DFT results

## TiCrN2 (titanium chromium nitride) in P4/mmm, tetragonal, (110) in-plane biaxial strain of -2.4%
optB86b-vdW results
N(E) within ~0.2 eV of E_F: 0.415 states/eV per atom
average Fermi velocity: 4.673 10⁵ m/s
DOS spin polarization near E_F: 6.08 %
maximum spin magnetic moment on a single atom: 2.185 Bohr magnetons

## Cd2Bi in P63/mmc, at 6 GPa
PBE results
remark: doubtful
N(E) within ~0.2 eV of E_F: 0.445 states/eV per atom

## GaTaCGe in P3m1, trigonal
PBE results
N(E) within ~0.2 eV of E_F: 0.368 states/eV per atom

## Ge2Au2Te5 in P-3m1, trigonal
LDA results
remark: doubtful
N(E) within ~0.2 eV of E_F: 0.411 states/eV per atom

## B1 HfN
PBE results
N(E) within ~0.2 eV of E_F: 0.300 states/eV per atom
average Fermi velocity: 11.07 10⁵ m/s
Voigt–Reuss–Hill shear modulus: 152.4 GPa
aggregate Young's modulus Y (VRH): 385.5 GPa
C11: 602.2 GPa
C12: 108.6 GPa
expt.: shear modulus 141 GPa (isotropic average), Young's modulus 411 GPa (rock salt), C11 679 GPa (rock salt), C12 119 GPa (rock salt)

## Sn2TiTaO6 (tin titanium tantalum oxide) in Pmm2, orthorhombic, (001) in-plane biaxial strain of +2%
optB88-vdW results
N(E) within ~0.2 eV of E_F: 0.389 states/eV per atom
strain energy: 9.099 meV atom⁻¹
average in-plane stress (tensile positive): 5.403 GPa

## NaCl-type GaP
PBEsol results
N(E) within ~0.2 eV of E_F: 0.548 states/eV per atom
average Fermi velocity: 8.137 10⁵ m/s

## hcp Ta in P6_3/mmc, hexagonal
MS2 results
N(E) within ~0.2 eV of E_F: 1.277 states/eV per atom

## MnRu6Al in P4/mmm
PBEsol results
N(E) within ~0.2 eV of E_F: 1.163 states/eV per atom
DOS spin polarization near E_F: 3.75 %
maximum spin magnetic moment on a single atom: 1.525 Bohr magnetons

## ZnGeN2 in P-6m2, hexagonal, pressurized to 1.5 GPa
vdW-DF-cx results
N(E) within ~0.2 eV of E_F: 0.379 states/eV per atom

## Mn-Pt compound Mn3Pt in Pm-3m, cubic
PBEsol results
remark: not the ground state
N(E) within ~0.2 eV of E_F: 1.206 states/eV per atom
average Fermi velocity: 3.544 10⁵ m/s
DOS spin polarization near E_F: 15.23 %
maximum spin magnetic moment on a single atom: 0.517 Bohr magnetons
expt.: ordered moment 3 μB (cubic, for Mn, 77 K)

## Ga2PSb in P3m1, trigonal, (0001) in-plane biaxial strain of +2%
PBE+D3 results
N(E) within ~0.2 eV of E_F: 0.062 states/eV per atom

## Mn-Fe-Co-Ni compound Mn2Fe2CoNi3 in P4mm, tetragonal
PBE results
remark: doubtful
N(E) within ~0.2 eV of E_F: 1.888 states/eV per atom
DOS spin polarization near E_F: -4.54 %
maximum spin magnetic moment on a single atom: 1.397 Bohr magnetons

## Mg-Ag-Cu compound MgAgCu in Imma, orthorhombic
PBEsol results
N(E) within ~0.2 eV of E_F: 0.387 states/eV per atom

## Sr2ZrRuO6 (strontium zirconium ruthenium oxide) in C2/m, monoclinic, uniaxial [100] strain of +1.5%, laterally clamped
PBEsol results
N(E) within ~0.2 eV of E_F: 0.262 states/eV per atom
DOS spin polarization near E_F: -95.26 %
maximum spin magnetic moment on a single atom: 1.069 Bohr magnetons
strain energy: 2.348 meV atom⁻¹
applied uniaxial stress (σ > 0 for tension): 4.031 GPa

## FeC2N2S2 in C2/m, monoclinic
rev-vdW-DF2 results
N(E) within ~0.2 eV of E_F: 0.455 states/eV per atom
DOS spin polarization near E_F: -86.30 %
maximum spin magnetic moment on a single atom: 3.372 Bohr magnetons
expt.: ordered moment 4.95 μB (for Fe, 10 K, neutron powder diffraction)

## AgAlNCl in R3m, rhombohedral
PBE results
N(E) within ~0.2 eV of E_F: 0.438 states/eV per atom

## Hf2W2N5 in C2/m, +4.5% biaxial strain in the (001) plane
LDA results
N(E) within ~0.2 eV of E_F: 0.260 states/eV per atom
strain energy: 74.44 meV atom⁻¹
average in-plane stress (tensile positive): 22.67 GPa

## V2O5 (vanadium oxide) in Cmmm, orthorhombic
PBEsol results
N(E) within ~0.2 eV of E_F: 0.177 states/eV per atom

## CuFeP (copper iron phosphide) in P-62m, hexagonal, pressurized to 6 GPa
PBE results
N(E) within ~0.2 eV of E_F: 0.544 states/eV per atom
maximum spin magnetic moment on a single atom: 1.810 Bohr magnetons

## Pt-Mn compound PtMn2 in Immm, orthorhombic, at the lattice parameters of PtNi2
LDA results
N(E) within ~0.2 eV of E_F: 1.474 states/eV per atom
average Fermi velocity: 2.767 10⁵ m/s
maximum spin magnetic moment on a single atom: 0.000 Bohr magnetons

## InVGe2 (indium vanadium germanide) in R3m, rhombohedral
PBEsol results
N(E) within ~0.2 eV of E_F: 0.504 states/eV per atom
average Fermi velocity: 4.062 10⁵ m/s

## Li2VS2 (lithium vanadium sulfide) in P-4m2, tetragonal
PBEsol results
N(E) within ~0.2 eV of E_F: 0.445 states/eV per atom
DOS spin polarization near E_F: 86.16 %
maximum spin magnetic moment on a single atom: 2.193 Bohr magnetons

## TaNbMoP3 (tantalum niobium molybdenum phosphide) in R3, rhombohedral
AM05 results
N(E) within ~0.2 eV of E_F: 0.415 states/eV per atom

## Ti3Pd3Ga2B (titanium palladium gallium boride) in Amm2, orthorhombic, at the lattice parameters of Ti3Ni3Ga2B
r2SCAN results
N(E) within ~0.2 eV of E_F: 0.580 states/eV per atom

## PbSnCdS3 (lead tin cadmium sulfide) in I4mm, tetragonal
RPBE results
N(E) within ~0.2 eV of E_F: 0.036 states/eV per atom

## WCrCN in I-4m2
AM05 results
N(E) within ~0.2 eV of E_F: 0.660 states/eV per atom
DOS spin polarization near E_F: 20.99 %
maximum spin magnetic moment on a single atom: 1.915 Bohr magnetons

## Tb-Cd-Ga compound TbCd2Ga in Fm-3m, cubic
PBE results
remark: doubtful
N(E) within ~0.2 eV of E_F: 1.512 states/eV per atom

## Ag-Cu-In compound AgCu2In in F-43m, cubic, pressurized to 2 GPa
WC results
N(E) within ~0.2 eV of E_F: 0.260 states/eV per atom
average Fermi velocity: 13.07 10⁵ m/s

## TiNbGe2Si2 in C2, monoclinic, uniaxial strain ∥ [100]: +1%
PBEsol results
N(E) within ~0.2 eV of E_F: 0.277 states/eV per atom
strain energy: 1.327 meV atom⁻¹
applied uniaxial stress (σ > 0 for tension): 2.891 GPa

## CoNiO4 (cobalt nickel oxide) in R-3m, rhombohedral, uniaxial strain ∥ [11-20]: -4.5%
PBE+D3(BJ) results
N(E) within ~0.2 eV of E_F: 0.372 states/eV per atom
DOS spin polarization near E_F: -78.21 %
maximum spin magnetic moment on a single atom: 0.754 Bohr magnetons
strain energy: 18.66 meV atom⁻¹
applied uniaxial stress (σ > 0 for tension): -12.69 GPa

## TaNb2Se6 (tantalum niobium selenide) in C2/m, monoclinic, (001) in-plane biaxial strain of +3%
PBEsol results
N(E) within ~0.2 eV of E_F: 0.513 states/eV per atom